Simulation summary

Task: estimate the vdW-DF2 result for KRhAu$_{3}$C$_{6}$N$_{6}$ (No. 149).
Answer: atomic volume 19.9 Å³/atom

Task: estimate the optB88-vdW result for ordered In$_{0.5}$Al$_{0.5}$Se (No. 166).
Answer: C$_{33}$ 86.56 GPa, C$_{44}$ 18.88 GPa, Poisson's ratio (Hill) 0.292, longitudinal sound speed in the polycrystalline material 3.971 km/s, transverse elastic wave velocity in the polycrystal 2.151 km/s and Debye characteristic temperature from elastic data 245.1 K

Task: estimate the PBEsol result for InMnVF$_{6}$ (No. 149).
Answer: atomic volume 16.5 Å³/atom

Q: What does TASK give for anatase TiO2 (I41/amd) (+1.5% shear strain between [001] and [110])?
A: The calculated bandgap energy is 3.06 eV.
Experimentally, unstrained TiO2 (anatase, I41/amd) has a band gap of 3.2 eV.

Task: estimate the DD-RSH-CAM result for In$_{6}$WO$_{12}$ (No. 148) ((10-10)-plane biaxial strain: +2.4%).
Answer: calculated bandgap energy 4.14 eV

Task: estimate the LDA result for ZrSi$_{3}$ (No. 221).
Answer: atomic volume 15.1 Å³/atom

Task: estimate the r2SCAN result for In$_{7}$P$_{3}$As$_{3}$Sb (No. 44) (under +2.25% shear between [100] and [001]).
Answer: E$_{strain}$ 1.725 meV/atom and τ$_{shear}$ 0.873 GPa

Q: What does HSE06 give for SrTaNO$_{2}$ (No. 26) ([010] axis strained uniaxially by +2%)?
A: The a-axis lattice constant is 3.944 Å, the unit-cell edge length b is 5.882 Å, the c lattice constant is 5.760 Å, the volumetric mass density is 7.818 g/cm^3, the mean NN distance is 2.089 Å and the min. Ta–1NN distance is 1.884 Å.

Q: What does r2SCAN give for vanadium disulfide (No. 136)?
A: The DOS near E$_{F}$ (about ±0.2 eV) is 0.808 states/eV per atom.

Task: estimate the r2SCAN result for SrLaNaSTe$_{2}$ (No. 63).
Answer: direction-averaged hole mass m$_{h}$ (harmonic mean) 0.620 mₑ

Q: What does PBEsol give for Pb2SnTiO6 (P4/mmm) (remark: doubtful)?
A: The electron effective mass is 0.71 mₑ.

Q: What does PBEsol give for ordered GeS$_{0.25}$Se$_{0.25}$Te$_{0.5}$ (No. 121)?
A: The DOS near E$_{F}$ (about ±0.2 eV) is 0.412 states/eV per atom.

Task: estimate the LDA result for TaIrCo4 (F-43m) (-1.5% biaxial strain in the (001) plane).
Answer: DOS near E$_{F}$ (about ±0.2 eV) 1.738 states/eV per atom, spin polarization around the Fermi energy -47.18 % and maximum local spin moment 0.742 μ_B

Q: What does r2SCAN+D3(BJ) give for Ga$_{3}$Se$_{2}$S (No. 156)?
A: The direction-averaged hole mass m$_{h}$ (harmonic mean) is 0.370 mₑ.

Q: What does r2SCAN+D4 give for C6FI2N3O6 (C2) (at 0.5 GPa)?
A: The electron effective mass is 4.29 mₑ.

Task: estimate the PET-OMat-S (machine-learned potential) result for Al$_{4}$B$_{2}$P$_{5}$Sb (No. 156).
Answer: G$_{H}$ 36.98 GPa, modulus of elasticity (Hill average) 96.66 GPa, C$_{11}$ 123.3 GPa, C$_{12}$ 46.64 GPa, C$_{13}$ 60.77 GPa and C$_{33}$ 189.5 GPa

Task: estimate the PBEsol result for MnFe$_{5}$PtCo (No. 38).
Answer: atomic volume 11.8 Å³/atom

Q: What does HSE06 give for Rb2GeBr4 (I4/mmm)?
A: The electron effective mass is 0.21 mₑ.

Q: What does r2SCAN+rVV10 give for SiP (P63mc)?
A: The DOS near E$_{F}$ (about ±0.2 eV) is 0.276 states/eV per atom and the mean magnitude of the group velocity on the Fermi surface is 8.070 10⁵ m/s.

Q: What does PBEsol give for CdY (No. 221)?
A: The atomic volume is 25.0 Å³/atom.
In experiments on it, the volume is 25.72 Å³/atom (diffraction).

Task: estimate the PBEsol result for K$_{2}$MnGeF$_{6}$ (No. 148) (↑↑↓ spin order).
Answer: maximum local spin moment 4.501 μ_B and E − E(FM start) -4.128 meV per Mn atom

Task: estimate the HSE06 result for La$_{2}$MnCo$_{3}$P$_{4}$ (No. 115).
Answer: formation energy from the elements -0.68 eV/atom

Q: What does r2SCAN+D3(BJ) give for TiSnTaS$_{6}$ (No. 156)?
A: The atomic volume is 20.5 Å³/atom.

Q: What does SCAN give for AlAsS$_{2}$ (No. 13) (P = 6 GPa)?
A: The DOS near E$_{F}$ (about ±0.2 eV) is 0.146 states/eV per atom.

Q: What does PBEsol give for ordered In$_{0.6}$Ga$_{0.4}$Sb (No. 119) (remark: without LO-TO splitting)?
A: The highest phonon wavenumber at q = 0 (without LO–TO splitting) is 207 cm⁻¹.

Q: What does PBEsol give for Ca$_{5}$O$_{4}$Se (No. 12) (remark: doubtful)?
A: The direction-averaged hole mass m$_{h}$ (harmonic mean) is 0.542 mₑ.

Q: What does SevenNet-l3i5 (machine-learned potential) give for Heusler InMnAu$_{2}$?
A: The atomic volume is 18.4 Å³/atom.

Q: What does HSE06 give for Sc6Co3AsP2 (C2)?
A: The DOS near E$_{F}$ (about ±0.4 eV) is 0.394 states/eV per atom.

Task: estimate the PBEsol result for SmHO$_{2}$ (No. 11).
Answer: G$_{H}$ 45.67 GPa, modulus of elasticity (Hill average) 118.8 GPa, maximum local spin moment 4.947 μ_B, Poisson's ratio (Hill) 0.301, longitudinal sound speed in the polycrystalline material 4.941 km/s and transverse elastic wave velocity in the polycrystal 2.638 km/s

Q: What does r2SCAN give for NbRh$_{5}$ (No. 65) ((010)-plane biaxial strain: -0.8%)?
A: The atomic volume is 14.2 Å³/atom.

Task: estimate the r2SCAN+SOC result for TlCdCrBr$_{6}$ (No. 149).
Answer: net spin moment 0.33 μB per atom

Q: What does PBEsol give for TaAu$_{3}$ (No. 59)?
A: The Debye characteristic temperature from elastic data is 247.8 K.